DFT results

With GGA-PBEsol, we obtain for a rutile ZnF2(001) slab in P42/mnm (4.7 Å film) an ionization potential of 7.77 eV. With LAK, we obtain for a rocksalt ScN(001) slab in Fm-3m (13.5 Å film) an ionization potential of 3.86 eV. Calculations on a sheet of Zr8N8Cl6IBr with GGA-PBEsol (remark: doubtful) yield an ionization potential of 6.52 eV. Calculations on a nanosheet of rhombohedral SnBiSbS4 in R3m (2 layers) with r²SCAN+rVV10 (remark: doubtful) yield an ionization potential of 6.03 eV. With rSCAN, we obtain for a wurtzite AlP(11-20) slab in P63mc (3.9 Å film) an ionization potential of 6.27 eV. Calculations on a rocksalt MgS(001) slab (7.8 Å film) with GGA-PBEsol yield an ionization potential of 5.58 eV. With PBE0@PBE, we obtain for a β-NaFeO2-type LiGaS2(100) slab (13.1 Å film) an ionization potential of 7.22 eV. With GGA-PBE, we obtain for the (010) surface of Ge4SSeTe2 in Cm (10.0 Å film) an ionization potential of 4.67 eV. With rev-vdW-DF2, we obtain for a nanosheet of trigonal Sn2GeSe6 in P-31m (2 layers) an ionization potential of 6.08 eV. Experimentally, NaCl (Fm-3m) has an ionisation energy of 8.54 eV (photoelectric threshold). Calculations on a NaCl(001) slab (5.6 Å film) with r²SCAN yield an ionization potential of 7.19 eV. Calculations on a rhombohedral Al2NP(11-20) slab in R3m (8.6 Å film) with PBE+D3 yield an ionization potential of 5.01 eV. With RPBE, we obtain for a nanosheet of MoTe2 an ionization potential of 4.77 eV. With vdW-DF2, we obtain for a nanosheet of orthorhombic PbO in Pmn21 (2 layers) an ionization potential of 4.61 eV. With PBE+D3, we obtain for a monoclinic ZnSnO3(100) slab in C2/m (10.4 Å film) an ionization potential of 6.75 eV. In experiments on GeSe (orthorhombic (GeS-type, Pnma)), the ionisation energy is 5.47 eV (photoemission). Calculations on a nanosheet of alpha-GeSe (1 layer) with HSE06@PBE yield an ionization potential of 4.78 eV. Calculations on a sheet of Sn3PtSe8 in C2/m (2 layers) with LAK yield an ionization potential of 6.08 eV.